First-principles data

Compound; Symmetry; Case; Functional; Remark; Result; lab value
RbIO3; #217; -; DFT-r2SCAN; -; formation enthalpy -1.00 eV/atom; -
NiBe4Al intermetallic; #166; -; DFT-r2SCAN; -; magnetic moment per atom 0.00 μB per atom; -
Sr-åkermanite (Sr2MgSi2O7); #113; -; r²SCAN+U, scaled to measurement; -; Mn²⁺ emission energy (r2SCAN+U) 2.35 eV; -
cesium cerium arsenide CsCe2As3; #164; (0001) face; r²SCAN+rVV10; -; VBM depth below vacuum 1.61 eV; -
cesium palladium platinum antimonide Cs2Pd3PtSb4; #3; -; r²SCAN+rVV10; -; cell volume per atom 29.5 Å³/atom; -
LiBe4AlN4; C2/m; -; DFT-r2SCAN; -; formation enthalpy -1.20 eV/atom; -
La2PdAu; P21/m; -; DFT-r2SCAN; -; "density ρ 9.05 g/cc; energy relative to competing phases 6 meV atom⁻¹; cohesive energy (E_coh) 4.70 eV/atom; DOS at EF 0.87 per eV per atom"; -
ThOTe; #129; -; r²SCAN+rVV10; -; "density ρ 9.58 g/cc; energy relative to competing phases -97 meV atom⁻¹; cohesive energy (E_coh) 6.84 eV/atom"; density 9.72 g/cm³ (PbFCl type, X-ray density, X-ray diffraction)
Re2Pd2Ag intermetallic; #164; -; DFT-r2SCAN; -; "density ρ 15.16 g/cc; energy relative to competing phases 43 meV atom⁻¹; cohesive energy (E_coh) 5.25 eV/atom; DOS at EF 0.83 per eV per atom"; -
calcium yttrium copper chloride CaYCuCl6; #149; (2-1-12) face; r²SCAN+rVV10; perhaps lowered by a distortion; surface energy 0.24 J/m2; -
potassium palladium oxide K2PdO2; #71; -; DFT-r2SCAN; -; cell volume per atom 16.1 Å³/atom; -
Br|Si2|Br with 12×10¹² electrons per cm²; -; -; VASP (PBE, rigid bands); -; "energy-gap Stark shift -8 meV; CET 1.42 nm"; -
GdGaGe; P-6m2; face: (0 0 1); r²SCAN, with faces that a learned potential relaxed and DFT didn't; -; 5 nm particle formation energy from slabs optimized with a machine learning potential rather than DFT -0.547 eV/atom; -
NaBiF6; R-3; -; r²SCAN+rVV10; -; cell volume per atom 14.7 Å³/atom; volume 16.36 Å³/atom (diffraction)
K2PdH4; I4/mmm; -; r²SCAN+rVV10; -; cell volume per atom 18.0 Å³/atom; -
calcium gold oxide CaAu2O4; #88; -; r²SCAN+rVV10; -; cell volume per atom 12.8 Å³/atom; volume 12.86 Å³/atom (diffraction)
LaNi2Be2 intermetallic; #139; -; DFT-r2SCAN; -; "density ρ 6.16 g/cc; cohesive energy (E_coh) 4.38 eV/atom; DOS at EF 0.544 per eV per atom"; -
palladium tantalum vanadium sulfide PdTaVS6; #8; -; r²SCAN+rVV10; -; "density ρ 5.27 g/cc; energy relative to competing phases 50 meV atom⁻¹; cohesive energy (E_coh) 4.87 eV/atom; DOS at EF 0.13 per eV per atom"; -
MoO2Cl2; #4; -; DFT-HSE06; -; calculated electronic band gap 3.06 eV; -
sodium dysprosium chloride Na3Dy5Cl18; #143; element: Na, temperature: 600, vacancies: 2; PET-OMat corrected by r²SCAN+rVV10, by classical dynamics; an upper limit; "log₁₀ of the sodium self-diffusion coefficient (or its upper limit) from molecular dynamics with a DFT-corrected interatomic potential at 600 K with 2% of Na sites vacant -5.03 cm²/s; base-10 logarithm of the partial ionic conductivity of sodium at 600 K with 2% of Na sites unoccupied (value or upper bound) -0.21 log₁₀ of S/cm"; -
RuPtAl2; P4/mmm; -; DFT-r2SCAN; -; formation enthalpy -1.01 eV/atom; -
ZrIrSn intermetallic; #190; -; DFT-r2SCAN; -; "density ρ 11.59 g/cc; energy relative to competing phases -159 meV atom⁻¹; cohesive energy (E_coh) 6.19 eV/atom; DOS at EF 0.42 per eV per atom"; -
Tl2CuRhCl6; I4/m; -; DFT-r2SCAN; -; magnetic moment per atom 0.00 μB per atom; -
surface of H3CO–Si–Si(O)–SH dimers at a strain of +1%; -; -; DFT-PBE; -; "sum of the strain and steric energies 0.94 eV per dimer; IE 4.55 eV"; -